Computed values

PET-OMAD-S (machine-learned potential) run on cubic MgLu (space group Pm-3m) (remark: without LO-TO splitting) finished: highest Γ-point phonon frequency = 224 cm-1
DFT-PBEsol run on monoclinic In2GeSiO7 (space group Cm), strained +1.5% in shear between [100] and [010] finished: calculated minimum direct energy gap = 2.471 eV
DFT-r2SCAN run on CoWP (space group Pnma), -0.5% uniaxial strain along [010] finished: atomic volume = 11.9 A^3/atom
PET-OMAD-S (machine-learned potential) run on InAl4GaN6 (space group P3m1), +3% biaxial strain in the (10-10) plane finished: elastic strain energy = 21.89 meV/atom, mean in-plane stress (negative in compression) = 9.980 GPa
PW91 run on HfPt6Si6 (space group P6/mmm) (remark: doubtful) finished: density of states within about 0.4 eV of the Fermi energy = 0.462 states/eV per atom
DFT-PBE run on Mn3Co6Ga2Ge (space group P-3m1), -1.5% uniaxial strain along [11-20] finished: atomic volume = 11.6 A^3/atom
PET-OMat-S (machine-learned potential) run on rhombohedral WTi4C5 (space group R-3m), +2.4% strain applied along the [0001] axis finished: elastic strain energy = 7.167 meV/atom, σ_uniaxial (tensile > 0) = 9.500 GPa
DFT-PBE run on Co2Ag (space group P-3m1) finished: density of states within about 0.2 eV of the Fermi energy = 0.685 states/eV per atom, average electron speed at the Fermi level = 4.122 10⁵ m/s, spin polarization ratio near the Fermi energy = -54.99 %, maximum local spin moment = 1.721 μB
DFT-PBE run on monoclinic MgCdZn2S4 (space group Pm) finished: conduction-band effective mass = 0.18 mₑ
DFT-r2SCAN run on monoclinic Au2PdInSn4 (space group P2/m) finished: density = 9.547 g cm⁻³, average nearest-neighbour interatomic distance = 2.758 Å, unit cell dimension a = 5.587 Å, b-axis lattice constant = 4.359 Å, unit cell dimension c = 7.793 Å, conventional unit cell angle β = 92.51 °
DFT-PBE run on cubic NiMo2 (space group Fm-3m) finished: formation energy = 0.68 eV/atom
DFT-PBEsol run on monoclinic ZrWAl6 (space group C2/m), (001)-plane biaxial strain: +2% finished: atomic volume = 16.3 A^3/atom
rev-vdW-DF2 run on orthorhombic Sn2WMoSe8 (space group Imm2) finished: formation energy = -0.25 eV/atom
B3LYP run on monoclinic Sc2InAl3Mg3O12 (space group Cm) finished: calculated VBM–CBM gap = 5.83 eV
PBE0@PBE run on monoclinic zinc tin trioxide (ZnSnO3) (space group C2/m) finished: calculated minimum direct energy gap = 3.339 eV [expt.: ZnSnO3 (R-3): optical gap 3.7 eV (at an unstated temperature, by optical absorption)]
CHGNet 0.3.0 (machine-learned potential) run on orthorhombic zirconium titanate (ZrTiO4) (space group Cmmm), strained +2.25% in shear between [100] and [001] finished: elastic strain energy = 1.948 meV/atom, shearing stress (τ) = 2.319 GPa